Calculated properties

| formula | space group | case | method | remark | result | observed |
|---|---|---|---|---|---|---|
| minium (trilead tetraoxide) | - | (100) in-plane biaxial strain of +2% | r²SCAN | doubtful | hole effective mass m_h* harmonically averaged over directions 1.151 m0 | - |
| AgHg2GaS4 | I-42m | - | DFT-LDA | doubtful: the gap is so narrow that the bands may be inverted | hole effective mass m_h* harmonically averaged over directions 0.136 m0 | - |
| orthorhombic Mg3V2O8 (magnesium orthovanadate) | Cmce, orthorhombic | - | MS-PBEl | - | hole effective mass m_h* harmonically averaged over directions 3.601 m0 | - |
| C16H12N8Se2 | P-1 | at 3 GPa | DFT-LDA | - | hole effective mass m_h* harmonically averaged over directions 2.454 m0 | - |
| trigonal ZnNi2Br6 | P-31m, trigonal | - | HSE | doubtful | hole effective mass m_h* harmonically averaged over directions 0.860 m0 | - |
| monoclinic ZrTeSe4 | C2/m, monoclinic | (100) in-plane biaxial strain of +1.5% | v2-sregTM | - | hole effective mass m_h* harmonically averaged over directions 0.203 m0 | - |
| tetragonal Ba2CdSe2F2 | P-4m2, tetragonal | - | mBJ | - | hole effective mass m_h* harmonically averaged over directions 1.232 m0; median of the optical transition energies 6.704 eV | - |
| CsPbBr3 | P4/mbm | -1% uniaxial strain along [001] | DFT-LDA | - | hole effective mass m_h* harmonically averaged over directions 0.218 m0 | unstrained CsPbBr3 (Pnma): hole mass 0.24 m_e (single crystal, angle-resolved photoelectron spectroscopy) |
| rhombohedral Sc4SSe3Te2 | R3m, rhombohedral | - | vdW-DF-cx | - | hole effective mass m_h* harmonically averaged over directions 0.410 m0 | - |
| HfRe2S3Se2Te | Cm | -2.4% biaxial strain in the (001) plane | rev-vdW-DF2 | - | hole effective mass m_h* harmonically averaged over directions 1.462 m0; strain energy 14.85 meV atom⁻¹; half-trace of the in-plane stress tensor (compression negative) -4.947 GPa | - |
| orthorhombic ordered Mo0.75W0.25S2 | Imm2, orthorhombic | - | r²SCAN+D3(BJ)-ATM | - | hole effective mass m_h* harmonically averaged over directions 0.714 m0 | - |
| monoclinic C8H18N2O4 | C2/m, monoclinic | at 1 GPa | mTASK | doubtful | hole effective mass m_h* harmonically averaged over directions 4.043 m0 | - |
| RbLiHgTe2 | I-4m2 | - | DFT-LDA | - | hole effective mass m_h* harmonically averaged over directions 0.149 m0; G_Hill 11.84 GPa; Hill-averaged Young's modulus 30.77 GPa; C11 53.48 GPa; C12 9.86 GPa | - |
| trigonal RbAgSiBr6 | P312, trigonal | - | r²SCAN | doubtful | hole effective mass m_h* harmonically averaged over directions 3.541 m0 | - |
| C18H4F4N4Se4 | P-1 | on the lattice of C18H4F4N4S4 | rVV10 | - | hole effective mass m_h* harmonically averaged over directions 1.891 m0 | - |
| orthorhombic GeSi2O6 | C222, orthorhombic | - | mBJ | doubtful | hole effective mass m_h* harmonically averaged over directions 3.836 m0 | - |
| rhombohedral Pb4ZnS4Se | R3m, rhombohedral | - | GGA-PBEsol | - | hole effective mass m_h* harmonically averaged over directions 0.684 m0 | - |
| rhombohedral ZnTe (zinc telluride) | R-3m, rhombohedral | - | mTASK | - | hole effective mass m_h* harmonically averaged over directions 0.406 m0 | ZnTe (zincblende, F-43m): hole mass 0.65 m_e |
| Cd2HgZn2Te5 | R3m | R3m order with 30% unlike pairs | r²SCAN | - | hole effective mass m_h* harmonically averaged over directions 0.204 m0; energy relative to the R3m ordering with 20% unlike pairs -0.386 meV atom⁻¹ | - |
| Sc2InB2N5 | P-1 | - | GGA-PBEsol | - | hole effective mass m_h* harmonically averaged over directions 0.765 m0 | - |
| tetragonal In2GeF4 | I4/mmm, tetragonal | - | DFT-LDA | - | hole effective mass m_h* harmonically averaged over directions 1.605 m0 | - |
| rhombohedral Mg3Zn2STe4 | R3m, rhombohedral | - | GGA-PBEsol | - | hole effective mass m_h* harmonically averaged over directions 0.318 m0 | - |
| triclinic Pt2NiPdO8 | P-1, triclinic | - | r²SCAN | - | hole effective mass m_h* harmonically averaged over directions 1.839 m0 | - |
| NaLiV2S4 | P-3m1 | on the lattice of NaLiTa2S4 | r²SCAN+D3(BJ) | doubtful: the gap is so narrow that the bands may be inverted | hole effective mass m_h* harmonically averaged over directions 1.076 m0 | - |